{"compound": "CaAg2SeTe", "space_group": "No. 156", "method": "PBEsol", "elastic Debye temperature [K]": 205.0}
{"compound": "TiVGe (titanium vanadium germanide)", "space_group": "No. 139", "system": "uniaxial strain ε = +1% along [100]", "method": "r2SCAN", "remark": "without LO-TO splitting", "highest zone-center phonon [cm-1]": 322}
{"compound": "Ta3MoGe2C2", "space_group": "P3m1", "method": "r2SCAN", "volume [Å³/atom]": 13.9}
{"compound": "KBaAs (potassium barium arsenide)", "space_group": "No. 216", "method": "r2SCAN-L", "volume [Å³/atom]": 39.2}
{"compound": "Sr2CaInN (strontium calcium indium nitride)", "space_group": "No. 123", "method": "HSE06", "lowest optical phonon at the zone centre (negative if imaginary) [cm⁻¹]": 76.32}
{"compound": "Al2SnGeSe3S", "space_group": "No. 8", "method": "r2SCAN", "mean distance from Sn to its 6 nearest neighbours [Å]": 3.071, "mean distance from Ge to its 6 nearest neighbours [Å]": 2.958}
{"compound": "Hf2SnPtSe8 (hafnium tin platinum selenide)", "space_group": "No. 156", "system": "with the lattice vectors of Hf2SnPtS8", "method": "r2SCAN+rVV10", "lowest optical phonon at the zone centre (negative if imaginary) [cm⁻¹]": 23.45}
{"compound": "CsVS2 (cesium vanadium sulfide)", "space_group": "No. 15", "method": "r2SCAN", "remark": "doubtful; without LO-TO splitting", "highest zone-center phonon [cm-1]": 461}
{"compound": "MgCuZn2", "space_group": "I4/mmm", "method": "LDA", "density of states within about 0.2 eV of the Fermi level [states/eV per atom]": 0.244, "mean Fermi velocity [10⁵ m/s]": 10.25}
{"compound": "CdBeZn2S4 (cadmium beryllium zinc sulfide)", "space_group": "No. 156", "method": "PBEsol", "volume [Å³/atom]": 19.2}
{"compound": "delafossite copper gallium oxide", "system": "biaxially strained by +1% in the (10-10) plane", "experimental value": "unstrained CuGaO2 (R-3m): volume 11.32 Å³/atom (diffraction)", "method": "HSE06", "volume [Å³/atom]": 11.1}
{"compound": "Cs2KInBr3Cl", "space_group": "No. 6", "method": "PBEsol", "shear modulus (Hill average) [GPa]": 6.29, "Young's modulus (Hill average) [GPa]": 16.55, "highest zone-centre vibration of the computed cell [cm⁻¹]": 117.7, "energy of mixing from Cs2KInBr4 and Cs2KInCl4 in the P2/m structure [meV/atom]": 0.928, "Poisson's ratio (Hill average)": 0.315, "longitudinal speed of sound in a polycrystal [km/s]": 2.514}